Simulation summary

Q: What does DFT-PBEsol give for vanadium niobium oxide (VNbO4) (Pmma) (FM ordering)?
A: The magnetization M is 0.33 μB/atom.

Task: estimate the PBE+D3(BJ) result for SnSbCl (P3m1) (at 2 GPa).
Answer: unit cell dimension a 4.286 Å, c-axis length 5.335 Å, density ρ 5.399 g cm⁻³, mean nearest-neighbour distance 2.897 Å, distance from tin to the closest atom in its first coordination shell 2.802 Å and d_max from Sn to its first coordination shell 3.087 Å

Q: What does r²SCANh+D4 give for copper indium gallium oxide (Cu2InGaO4) (C2/m) (uniaxial strain ∥ [001]: +1%)?
A: The theoretical band gap E_g is 1.60 eV.

Task: estimate the GFN1-xTB (tight binding) result for CuAu-ordered AlGaAs2 ((001) plane strained biaxially by -1%).
Answer: energy relative to the unstrained structure 1.215 meV per atom and average in-plane stress (tensile positive) -0.869 GPa

Task: estimate the SevenNet-l3i5+D3(BJ) (machine-learned potential) result for InGa3Se3S (P3m1).
Answer: volume per atom 25.0 Å³ per atom

As measured, NbAs (I41md) has a highest zone-centre phonon of 275 cm⁻¹ (body-centred tetragonal, non-centrosymmetric (C4v), single crystal, 300 K, Raman spectroscopy).
Q: What does PET-OMAD-S (machine-learned potential) give for NbAs (niobium arsenide) (I4_1md) (remark: without LO-TO splitting)?
A: The top zone-centre optical mode is 271 cm-1.

When unstrained LaCrGe3 (hexagonal BaNiO3-type, P63/mmc) is measured, the ordered moment is 1.25 μB (for Cr).
Task: estimate the vdW-DF-cx result for LaCrGe3 (P63/mmc) (-1.5% uniaxial strain along [11-20]).
Answer: density of states N(E) averaged over approximately E_F ± 0.2 eV 0.394 states/eV per atom, degree of spin polarisation around E_F -39.30 % and maximum atom-resolved spin moment 1.526 μB

Q: What does PET-OMat-S (machine-learned potential) give for Ni2Cu2CdGe (P-6m2)?
A: The formation energy from the elements is 0.02 eV per atom.